DFT-PBE predicts that ordered Sn0.75Ge0.25O2 (#65) (uniaxially strained by -3% along [001]) has an atomic volume of 12 Å³/atom.

PET-MAD-S 1.6 (machine-learned potential) gives rock-salt calcium oxide (biaxially strained by +2% in the (001) plane) a ΔE vs. the undeformed cell of 7.717 meV atom⁻¹ and a mean in-plane stress (negative in compression) of 4.268 GPa.

WC predicts that SrSc2TiO6 (#155) (remark: doubtful: it includes the strain energy of another functional's geometry) has a ΔHf of -3.4 eV atom⁻¹.

LAK gives Ba3HfZr2O9 (Cmmm) (+3% biaxial strain in the (001) plane) a CBM effective mass of 0.54 m0.

DFT-r2SCAN gives HfSnO4 (#8) a ΔHf of -2.7 eV atom⁻¹.

DFT-r2SCAN gives tetragonal thallium monosulfide (#140) (under an applied pressure of 2 GPa) an atomic volume of 25 Å³/atom. In experiments on TlS (I4/mcm) at ambient pressure, the volume is 25.76 Å³/atom (diffraction).

DFT-PBE gives TiVO4 (#65) (uniaxially strained by -2% along [001]) an atomic volume of 10 Å³/atom.

DFT-PBE predicts that CaCrP (#109) has an atomic volume of 20 Å³/atom.

DFT-PBE gives Ge2PdNiSi4 (#6) a DOS near EF (about ±0.2 eV) of 0.290 states/eV per atom.

SevenNet-l3i5 (machine-learned potential) gives RhCo (#187) a C44 of 67.85 GPa.

DFT-PBEsol gives BaPbHf2O6 (Pm) a mass per unit volume of 9.317 g/cm3, an average nearest-neighbor distance ⟨dNN⟩ of 2.162 angstrom, a unit cell dimension a of 4.139 angstrom, a cell length b of 5.849 angstrom, a cell length c of 5.871 angstrom and a β angle of the conventional unit cell of 90.34 degrees.

PET-MAD-S 1.6 (machine-learned potential) gives PdPt2S3 (Cmc21) a ΔHf of -0.3 eV atom⁻¹.

AM05 predicts that Mn3Co4 (#166) (biaxially strained by -3% in the (0001) plane) has a calculated band-gap energy of 0.0 eV.

DFT-PBE gives MgCuF4 (#65) a magnetic moment per atom of 0.2 Bohr magnetons per atom.

PET-OMat-S (machine-learned potential) predicts that ScFeGe (P-62m) (+0.5% biaxial strain in the (10-10) plane) has a ΔE vs. the undeformed cell of 0.420 meV atom⁻¹ and a mean in-plane stress (negative in compression) of 0.865 GPa.

DFT-PBEsol gives Fe2AlO4 spinel (+2.4% [001]/[110] shear strain) a DOS near EF (about ±0.4 eV) of 0.431 states/eV per atom, a largest on-site spin moment of 3.800 μB, a ΔE vs. the undeformed cell of 1.388 meV atom⁻¹ and a tangential stress of 1.793 GPa.

DFT-PBE predicts that calcite-type gallium borate (#167) (+3% (0001) biaxial strain, out-of-plane dimension fixed) has a CBM effective mass of 0.47 m0.

DFT-PBE gives BaPtSi (#198) a unit cell dimension a of 6.723 angstrom, a mass per unit volume of 7.881 g/cm3 and an average nearest-neighbor distance ⟨dNN⟩ of 2.665 angstrom. When BaPtSi (P213) is measured, a = 6.633 Å.

optB88-vdW predicts that ordered Ta0.5Nb0.5N (#187) (uniaxially strained by -1% along [0001]) has an atomic volume of 11 Å³/atom.

SevenNet-l3i5+D3(BJ) (machine-learned potential) gives ordered Na0.25Li1.75O (#8) a bulk modulus of 70 GPa.

DFT-PBEsol predicts that lithium bismuthate (#167) (remark: doubtful) has an average high-frequency dielectric constant of 6.802 and a static refractive index n(0) averaged over directions of 2.608.

DFT-r2SCAN gives 2H-copper aluminum oxide (+2.4% (0001) biaxial strain, out-of-plane dimension fixed) a softest optical mode frequency at q = 0 (negative if unstable) of 78.92 cm⁻¹ and an average high-frequency dielectric constant of 5.113. When unstrained CuAlO2 (R-3m) is measured, the electronic permittivity is 3.6 (single crystal, along c, refractive index from interference fringes).

PET-OMat-S (machine-learned potential) predicts that NbW4 (Fmmm) has an atomic volume of 17 Å³/atom.

MACE-MPA-0 (machine-learned potential) gives RhIr3O8 (#10) a Hill shear modulus of 76.39 GPa and a Young's modulus (Voigt–Reuss–Hill average) of 206.9 GPa.

DFT-r2SCAN predicts that SrLaScO4 (#107) has a calculated band-gap energy of 3.8 eV.

PBEsol+SOC predicts that rock-salt scandium nitride (#225) has a DOS near EF (about ±0.2 eV) of 0.026 states/eV per atom.

DFT (LDA) gives TaNb3As2Bi2 (#25) an atomic volume of 20 Å³/atom.

DFT-PBE gives InGaAl2N4 (#111) (uniaxially strained by -2% along [100]) a cell length c of 4.628 angstrom, a mass per unit volume of 5.064 g/cm3, an average nearest-neighbor distance ⟨dNN⟩ of 1.956 angstrom, a minimum first-shell distance around Ga of 1.990 angstrom, a longest center-to-vertex distance in the Ga coordination polyhedron of 1.990 angstrom and an average transverse strain of 0.729 %.

DFT-PBEsol predicts that FeAl2 (I4/mmm) (on the lattice of RuAl2) (remark: without LO-TO splitting) has a highest phonon wavenumber at q = 0 (without LO–TO splitting) of 426 cm⁻¹.

HSE06@PBE predicts that YAl3O6 (#12) has a calculated band-gap energy of 6.1 eV.

DFT-r2SCAN predicts that Pt4Si3Ge (Pm) has a minimum first-shell distance around Pt of 2.401 angstrom and a longest center-to-vertex distance in the Pt coordination polyhedron of 3.015 angstrom.

DFT-PBEsol predicts that Hf2SnSiO8 (#119) (biaxially strained by +1.5% in the (100) plane) has an atomic volume of 12 Å³/atom.